{"formula": "Ba₂TiSnO₆", "sg": "Fm3̄m", "xc": "r2SCAN", "D_calc [g/cm3]": 6.65, "formation energy ΔE_cp relative to the most competing phases [meV per atom]": -2, "E_coh [eV/atom]": 5.84}
{"formula": "Y₆ThSe₈", "sg": "Cmmm", "xc": "r2SCAN", "G [GPa]": 37, "Young's modulus [GPa]": 95}
{"formula": "TiMoGa₂Ge₂", "sg": "P1̄", "xc": "r2SCAN", "ΔE_f [eV/atom]": -0.27}
{"formula": "NbTe₂", "sg": "Cc", "experiment": "NbTe2 (C2/m): volume 26.20 Å³/atom (diffraction)", "xc": "r2SCAN+D4", "atomic volume [Å³/atom]": 27.6}
{"formula": "Ti₂CBi", "sg": "C2/m", "xc": "r2SCAN+rVV10", "D_calc [g/cm3]": 7.57, "E_coh [eV/atom]": 5.68, "DOS(E_F) [per eV per atom]": 0.393}
{"formula": "In4Sb3Se", "sg": "I-42m", "case": "(102) surface", "xc": "r2SCAN+rVV10", "specific surface energy [J/m²]": 0.44}
{"formula": "CaGaAlSiN₄(112̄2) surface", "sg": "P3₁", "xc": "r2SCAN", "remark": "may be polar", "specific surface energy [J/m²]": 2.24}
{"formula": "LaCo₂Al₃(112̄0) surface", "sg": "P6/mmm", "xc": "r2SCAN", "specific surface energy [J/m²]": 1.47}
{"formula": "KLiGdF₅", "sg": "P2₁/c", "xc": "r2SCAN", "B_0 [GPa]": 53}
{"formula": "KNa₃Li₂Sb₂", "sg": "R3̄m", "xc": "r2SCAN+rVV10", "total magnetic moment per atom [μB per atom]": 0.00}
{"formula": "Sr2TiGeO6", "sg": "P4/mmm", "xc": "r2SCAN", "D_calc [g/cm3]": 5.67, "formation energy ΔE_cp relative to the most competing phases [meV per atom]": 31, "E_coh [eV/atom]": 5.88}
{"formula": "BaMg₃GeBiF", "sg": "P3̄m1", "xc": "r2SCAN+rVV10", "ΔE_f [eV/atom]": -1.29}
{"formula": "NaAgMgSnO4", "sg": "P21/c", "xc": "r2SCAN+rVV10", "atomic volume [Å³/atom]": 12.2}
{"formula": "Zr8C7Te2", "sg": "P-3m1", "case": "(0001) surface", "xc": "r2SCAN", "WF [eV]": 4.44}
{"formula": "2H-TaSe2", "sg": "P63/mmc", "experiment": "TaSe2 (phase not stated): bulk modulus 44 GPa", "xc": "r2SCAN+D4", "B_0 [GPa]": 42}
{"formula": "alpha-Al₂O₃(011̄2) surface", "experiment": "Al2O3 (R-3c): mean surface energy 1 J/m² (from equilibrium with liquid nickel, sessile drop)", "xc": "r2SCAN+U", "specific surface energy [J/m²]": 1.94}